{"formula": "Ag₃In₄", "sg": "I4/mmm", "case": "(001)-plane biaxial strain: -3%", "xc": "LDA", "lattice constant a [Å]": 2.987, "cell length c [Å]": 30.36, "crystal density [g cm⁻³]": 9.601, "average nearest-neighbor distance [Å]": 2.968, "minimum distance from Ag to its nearest neighbors [Å]": 2.959, "first-shell Ag bond distance (max.) [Å]": 2.990}
{"formula": "ZnSn3O4", "sg": "Pmm2", "xc": "PBEsol", "computed energy band gap [eV]": 0.41}
{"formula": "Nb₄CN₃", "sg": "R3̄m", "case": "[0001], [11̄00] shear strain component = +4.5%", "xc": "PBE", "DOS within ~0.2 eV of EF [states/eV per atom]": 0.426}
{"formula": "LaFeO3", "sg": "Pnma", "case": "+0.75% biaxial strain in the (010) plane", "xc": "PBEsol", "lattice constant a [Å]": 5.427, "unit-cell parameter b [Å]": 7.576, "cell length c [Å]": 5.488, "crystal density [g cm⁻³]": 7.146, "average nearest-neighbor distance [Å]": 2.034, "minimum distance from Fe to its nearest neighbors [Å]": 1.922, "expt.": "LaFeO3 (Pnma): a = 5.563, b = 7.842, c = 5.546 Å (50 K, diffraction, on the paper's own axes); unstrained LaFeO3 (orthorhombic, Pnma): density = 6.63 g/cm³"}
{"formula": "Cu3Au-type ZrIr₃", "xc": "PBE", "remark": "without LO-TO splitting", "highest Γ-point phonon frequency [cm-1]": 202}
{"formula": "MgCu2-type lanthanum dialuminide", "xc": "r²SCAN", "bulk modulus B [GPa]": 71, "expt.": "bulk modulus = 69 GPa"}
{"formula": "ordered Mg₀.₁₂₅Zn₀.₈₇₅O", "sg": "Pm", "case": "(010)-plane biaxial strain: -0.8%", "xc": "PBE", "lattice constant a [Å]": 7.704, "unit-cell parameter b [Å]": 3.321, "cell length c [Å]": 7.704, "crystal density [g cm⁻³]": 5.154, "average nearest-neighbor distance [Å]": 1.993, "minimum distance from O to its nearest neighbors [Å]": 1.977}
{"formula": "lutetium tantalate", "sg": "P4̄m2", "case": "pressure: 10 GPa", "xc": "PBE", "lowest zone-centre optic mode frequency (negative when imaginary) [cm-1]": -137.9, "average electronic part of the relative permittivity": 5.920, "static refractive index n(0) averaged over directions": 2.433, "double refraction (ne − no)": -0.251, "expt.": "LuTaO4 (M'-type fergusonite, P2/a, P2/c) at ambient pressure: electronic permittivity = 4.18 (ceramic, 300 K, infrared reflectivity fit)"}
{"formula": "ordered Mg₀.₂₅Cd₀.₇₅Te", "sg": "Cm", "case": "(010)-plane biaxial strain: +2.4%", "xc": "HSE06@PBE", "computed smallest valence-to-conduction band gap at the same k-point [eV]": 1.631}
{"formula": "YHfCoNi", "sg": "Pmc2₁", "xc": "PET-MAD-S 1.6 (machine-learned potential)", "volume per atom [A^3/atom]": 17.6}
{"formula": "BaCdSnH₂", "sg": "P3m1", "xc": "MACE-MPA-0 (machine-learned potential)", "bulk modulus B [GPa]": 33}
{"formula": "InGa₂AlP₄", "sg": "Pm", "case": "+2% [001] uniaxial strain", "xc": "MACE-MPA-0 (machine-learned potential)", "strain energy [meV atom⁻¹]": 2.815, "uniaxial stress (+ tensile, − compressive) [GPa]": 2.023}
{"formula": "MnCdSb₂S₂", "sg": "Pm", "xc": "SevenNet-l3i5 (machine-learned potential)", "ΔEf [eV atom⁻¹]": -0.27}
{"formula": "alpha-V2O5", "sg": "Pmmn", "xc": "LAK", "computed smallest valence-to-conduction band gap at the same k-point [eV]": 2.536, "expt.": "smallest direct gap = 2.3 eV (powder, diffuse reflectance)"}
{"formula": "ordered Mg₀.₅Zn₀.₅O", "sg": "P4/mmm", "case": "(100)-plane biaxial strain: -2.25%", "xc": "PBE", "cell length c [Å]": 4.193, "crystal density [g cm⁻³]": 5.250, "average nearest-neighbor distance [Å]": 2.097, "minimum distance from Zn to its nearest neighbors [Å]": 2.097, "first-shell Zn bond distance (max.) [Å]": 2.143, "strain perpendicular to the (100) plane [%]": 1.571}
{"formula": "Hf3Ru3BiAsP", "sg": "P-6", "case": "at 5 GPa", "xc": "PBEsol", "lattice constant a [Å]": 6.612, "cell length c [Å]": 3.860, "crystal density [g cm⁻³]": 13.11, "average nearest-neighbor distance [Å]": 2.529, "minimum distance from P to its nearest neighbors [Å]": 2.405, "first-shell P bond distance (max.) [Å]": 2.640}
{"formula": "rutile (titania)", "case": "(001)-plane biaxial strain: -1%", "xc": "Buckingham (force field)", "strain energy [meV atom⁻¹]": 2.935, "mean in-plane stress σ∥ (positive = tensile) [GPa]": -4.712}
{"formula": "Pb2NbTiO6", "sg": "P4/mmm", "case": "+1% uniaxial strain along [110]", "xc": "r²SCAN", "DOS within ~0.2 eV of EF [states/eV per atom]": 0.239, "near-EF spin polarization [%]": 24.96, "highest spin moment of any atom [μ_B]": 0.402}
{"formula": "tetragonal zirconium oxide", "case": "pressure: 6 GPa", "xc": "PBEsol", "computed energy band gap [eV]": 4.01, "expt.": "ZrO2 (tetragonal, P42/nmc) at ambient pressure: band gap = 5.8 eV"}
{"formula": "CaCuSe₂", "sg": "P4/mmm", "xc": "r²SCAN", "computed energy band gap [eV]": 0.00}
{"formula": "AlB₅N₆", "sg": "R3", "case": "pressure: 6 GPa", "xc": "GFN1-xTB (tight binding)", "computed smallest valence-to-conduction band gap at the same k-point [eV]": 5.444}
{"formula": "ordered Hg₀.₂₅Zn₀.₇₅Te", "sg": "P3m1", "xc": "PBE+D3", "lowest zone-centre optic mode frequency (negative when imaginary) [cm-1]": -46.17}
{"formula": "sulvanite copper niobium sulfide", "sg": "P4̄3m", "case": "+1% [001] uniaxial strain", "xc": "PBEsol", "electron effective mass [mₑ]": 1.18}
{"formula": "Sr₂ScReO₆", "sg": "Fm3̄m", "case": "(001)-plane biaxial strain: +2.25%", "xc": "PBEsol", "volume per atom [A^3/atom]": 13.1}
{"formula": "BiSbS₃", "case": "2D form", "xc": "HSE06@PBE", "valence band maximum below the vacuum level [eV]": 6.11}
{"formula": "RuFeAl₂", "sg": "P4/mmm", "case": "pressure: 4 GPa", "xc": "optB86b-vdW", "DOS within ~0.2 eV of EF [states/eV per atom]": 0.940, "Fermi-surface average of vF [10⁵ m/s]": 3.524, "near-EF spin polarization [%]": -44.61}
{"formula": "ReMn₅Pt₂", "sg": "Amm2", "xc": "PBEsol", "ΔEf [eV atom⁻¹]": -0.21}
{"formula": "Pb₃C₂Ge", "sg": "Pm", "xc": "PBE", "crystal density [g cm⁻³]": 8.449, "average nearest-neighbor distance [Å]": 2.398, "lattice constant a [Å]": 7.177, "unit-cell parameter b [Å]": 3.958, "cell length c [Å]": 9.939, "conventional-cell β [°]": 90.15}
{"formula": "SrCaNCl", "sg": "R3m", "xc": "PBE", "lowest zone-centre optic mode frequency (negative when imaginary) [cm-1]": 105.3, "average electronic part of the relative permittivity": 4.661}
{"formula": "TiTaNbAl₉", "sg": "Fmm2", "xc": "SevenNet-0 (machine-learned potential)", "bulk modulus B [GPa]": 119}
{"formula": "GaBAsSb", "sg": "R3m", "xc": "SCAN", "DOS within ~0.2 eV of EF [states/eV per atom]": 0.340, "Fermi-surface average of vF [10⁵ m/s]": 9.504}
{"formula": "MnZnPI", "sg": "Cm", "case": "(010)-plane biaxial strain: +1.5%", "xc": "PBE", "lattice constant a [Å]": 7.158, "unit-cell parameter b [Å]": 4.171, "cell length c [Å]": 7.617, "crystal density [g cm⁻³]": 4.271, "average nearest-neighbor distance [Å]": 2.437, "minimum distance from P to its nearest neighbors [Å]": 2.259}